Calculated properties

La3Fe2RuCo6 (space group C2/m) by SevenNet-0 (machine-learned potential) -> B$_0$ 87 GPa
K$_3$RbAu$_2$P$_2$ (space group No. 6) by DFT-PBEsol -> B$_0$ 24 GPa
SrCaBi$_2$O$_6$ (space group No. 146) by SevenNet-l3i5+D3(BJ) (machine-learned potential) -> B$_0$ 86 GPa
In$_2$SnF$_4$ (space group No. 139) by r²SCAN+rVV10 -> B$_0$ 35 GPa
CdHg2Zn2S5 (space group Imm2) by Stillinger-Weber (force field) -> B$_0$ 73 GPa
CuAl3P2S2 (space group P-4m2) by DFT-PBEsol -> B$_0$ 89 GPa
rhombohedral BaTiO$_3$, at 4 GPa by DFT-PBEsol -> B$_0$ 156 GPa [expt.: BaTiO3 (rhombohedral perovskite, R3m): bulk modulus 124 GPa (175 K, high-pressure neutron powder diffraction)]
fcc Rh by PET-OMAD-S (machine-learned potential) -> B$_0$ 275 GPa [expt.: bulk modulus 280.1 GPa (fcc)]
Ca$_2$Ag (space group No. 140) by DFT-HSE06 -> B$_0$ 27 GPa
YCuTeS (space group No. 8) by DFT-PBEsol -> B$_0$ 70 GPa
ZnPbAs$_2$ (space group No. 122) by PET-OMat-S (machine-learned potential) -> B$_0$ 46 GPa
CoAl$_4$ (space group No. 166) by PET-OMat-S (machine-learned potential) -> B$_0$ 100 GPa
PtCuAl$_2$ (space group No. 119) by EAM (force field) -> B$_0$ 145 GPa
TiV$_2$SiC$_4$ (space group No. 156) by DFT-PBEsol -> B$_0$ 205 GPa
Rb$_2$ZnGeTe$_4$ (space group No. 121) by PBE0 -> B$_0$ 17 GPa
Ag$_8$In (space group No. 139) by DFT-PBEsol -> B$_0$ 112 GPa
LiSbS (space group No. 11) by MACE-MPA-0 (machine-learned potential) -> B$_0$ 23 GPa
Sr$_2$TiGeO$_6$ (space group No. 225) by DFT-PBEsol -> B$_0$ 187 GPa
NaLiCa2AsP (space group Pmm2), 1 + 1 superlattice by DFT-PBEsol -> B$_0$ 39 GPa
Ba$_4$N$_2$HI (space group No. 166) by PET-MAD-S 1.6 (machine-learned potential) -> B$_0$ 37 GPa
MgHfF$_6$ (space group No. 225) by PET-MAD-S 1.6+D3(BJ) (machine-learned potential) -> B$_0$ 81 GPa
OsGaTl (space group No. 107) by DFT-PBEsol -> B$_0$ 110 GPa
MgV$_2$S$_6$ (space group No. 12) by DFT-PBEsol -> B$_0$ 31 GPa
In$_2$Ga$_2$AlAs$_3$P$_2$ (space group No. 8) by MACE-MPA-0+D3(BJ) (machine-learned potential) -> B$_0$ 75 GPa